First-principles data

According to PET-MAD-S 1.6 (machine-learned potential), Zn4S2SeTe (P3m1, no. 156) has a bulk elastic modulus of 63 GPa.
According to HSE03, Mg2RhAl3 (R-3m, no. 166) has a bulk elastic modulus of 98 GPa.
At the PET-OMat-S (machine-learned potential) level, MgPd3 (P63/mmc, no. 194) shows a bulk elastic modulus of 127 GPa.
According to PBEsol, Cs2Na2Mg4Sb3As (I4mm, no. 107) has a bulk elastic modulus of 19 GPa.
According to PET-MAD-S 1.6 (machine-learned potential), AuSn (P4/mmm) (remark: doubtful) has a bulk elastic modulus of 79 GPa.
At the PET-OMat-S (machine-learned potential) level, CaCd2SSe2 (Imm2, no. 44) shows a bulk elastic modulus of 42 GPa.
According to PBEsol, Sc3Pb7 (Cmmm) has a bulk elastic modulus of 59 GPa.
According to r²SCAN, LiCu3 (Pm-3m, no. 221) has a bulk elastic modulus of 108 GPa.
According to rVV10, HfZrPtSe6 (Cm) has a bulk elastic modulus of 37 GPa.
According to r²SCAN, tungsten carbide (WC) (P63/mmc, no. 194) has a bulk elastic modulus of 393 GPa. Experimentally, WC (P-6m2) has a bulk modulus of 397 GPa (powder, synchrotron XRD in a diamond anvil cell).
According to PBEsol, Cs2InCrBr6 (Fm-3m) (remark: not the ground state) has a bulk elastic modulus of 21 GPa.
At the PBEsol level, gallium vanadate (GaVO4) (Pnc2, no. 30) shows a bulk elastic modulus of 192 GPa.
According to EAM (force field), Fe7Co (I4/mmm, no. 139) has a bulk elastic modulus of 175 GPa.
At the SevenNet-0 (machine-learned potential) level, Mg2AgGaTe3Se (Cm, no. 8) shows a bulk elastic modulus of 38 GPa.
According to PBEsol, Ti3Co4Cu (R-3m) has a bulk elastic modulus of 205 GPa.
According to MACE-MPA-0+D3(BJ) (machine-learned potential), perovskite YGaO3 has a bulk elastic modulus of 188 GPa.